When hexagonal Ti$_{6}$GaSb in P-6m2 (at 7.5 GPa) is calculated with PBE, the average volume per atom is 16 Å³/atom.
We ran rev-vdW-DF2 on 1T-TiSSe and found that its average volume per atom is 20 Å³/atom.
When tetragonal Hf$_{2}$SnSiO$_{8}$ in I-4m2 is calculated with SevenNet-0 (machine-learned potential), the average volume per atom is 12 Å³/atom.
When rhombohedral InGaNSb in R3m (+1.6% biaxial strain in the (0001) plane) is calculated with MACE-MPA-0 (machine-learned potential), the average volume per atom is 23 Å³/atom.
We ran PBEsol on monoclinic Ag$_{6}$GeCrS$_{8}$ in Pm (+1% biaxial strain in the (010) plane) and found that its average volume per atom is 21 Å³/atom.
We ran PBE on K3Au3Sb2 in R-3m (-0.75% uniaxial strain along [0001]) and found that its average volume per atom is 32 Å³/atom. Measurements on unstrained K3Au3Sb2 (R-3m) find a volume of 29.83 Å³/atom (diffraction).
We ran revPBE on galena (PbS) in Fm-3m and found that its average volume per atom is 28 Å³/atom. In the lab, PbS (Fm-3m) shows a volume of 25.91 Å³/atom (150 K, diffraction).
When monoclinic Tl$_{4}$Ga$_{4}$SSe$_{7}$ in Pm is calculated with vdW-DF-C09, the average volume per atom is 27 Å³/atom.
When tetragonal ordered Ga$_{0.5}$In$_{0.5}$As in P4/mmm is calculated with PBE, the average volume per atom is 23 Å³/atom.
We ran PBE+D3(BJ) on monoclinic In$_{4}$Al$_{2}$P$_{5}$Sb in Pm (-4.5% uniaxial strain along [001]) and found that its average volume per atom is 24 Å³/atom.
When trigonal MnFeCo in P3m1 is calculated with PBEsol, the average volume per atom is 10 Å³/atom.
We ran LDA on VMo3N2 in C2/m and found that its average volume per atom is 11 Å³/atom.
When tetragonal Pb$_{2}$ZrTiO$_{6}$ in P4mm is calculated with PET-OMat-S (machine-learned potential), the average volume per atom is 14 Å³/atom.
When Pd3NiGe2Si2 in Pm (+1% biaxial strain in the (001) plane) is calculated with PBE, the average volume per atom is 15 Å³/atom.
When monoclinic Si$_{2}$GeO$_{6}$ in C2 is calculated with vdW-DF2, the average volume per atom is 13 Å³/atom.
When Co in Fm-3m (+2.4% biaxial strain in the (001) plane) is calculated with PBE, the average volume per atom is 11 Å³/atom. In the lab, unstrained Co (Fm-3m) shows a volume of 11.13 Å³/atom (291 K, diffraction).
When cubic Cs$_{2}$LiLuCl$_{6}$ in Fm-3m is calculated with PBE, the average volume per atom is 29 Å³/atom.
We ran rev-vdW-DF2 on trigonal W$_{3}$TiS$_{7}$Se in P3m1 and found that its average volume per atom is 18 Å³/atom.
We ran PBEsol on alpha-V$_{2}$O$_{5}$ and found that its average volume per atom is 12 Å³/atom. In the lab, it shows a volume of 12.65 Å³/atom (diffraction).
When cubic ordered ZnTe$_{0.75}$S$_{0.25}$ in P-43m (-2.4% biaxial strain in the (001) plane) is calculated with Stillinger-Weber (force field), the average volume per atom is 26 Å³/atom.
When monoclinic Si$_{7}$Ge$_{4}$Sn$_{3}$ in Cm is calculated with PET-OMat-S (machine-learned potential), the average volume per atom is 24 Å³/atom.
We ran SCAN on tetragonal InAuSb$_{2}$ in P-4m2 and found that its average volume per atom is 31 Å³/atom.
We ran PBE on C3Si5 in C2/c and found that its average volume per atom is 13 Å³/atom.
When monoclinic GeSi$_{2}$N$_{4}$ in Pm (+2% biaxial strain in the (001) plane) is calculated with PBE, the average volume per atom is 12 Å³/atom.
We ran PBE on MgIn2GeO6 in P-6m2 and found that its average volume per atom is 13 Å³/atom.
We ran EAM (force field) on orthorhombic Fe$_{2}$PtPdNi$_{4}$ in Pmmm and found that its average volume per atom is 12 Å³/atom.
When K3Li3PAs in R3m (+0.8% biaxial strain in the (0001) plane) is calculated with PBEsol, the average volume per atom is 27 Å³/atom.
We ran PBE on cubic Cr$_{6}$Fe$_{6}$C in Fd-3m and found that its average volume per atom is 11 Å³/atom.
We ran rev-vdW-DF2 on trigonal NiAl$_{2}$ in P-3m1 (-1.6% uniaxial strain along [0001]) and found that its average volume per atom is 14 Å³/atom.
When monoclinic Sc$_{3}$YB$_{2}$N$_{6}$ in Cm is calculated with PET-OMAD-S (machine-learned potential), the average volume per atom is 14 Å³/atom.
We ran PET-MAD-S 1.6 (machine-learned potential) on trigonal CdAl$_{2}$HfO$_{6}$ in P-3m1 (+3% biaxial strain in the (0001) plane) and found that its average volume per atom is 12 Å³/atom.
We ran PET-OMat-S (machine-learned potential) on rhombohedral KRbCu$_{2}$O$_{3}$ in R-3m (at 3 GPa) and found that its average volume per atom is 21 Å³/atom.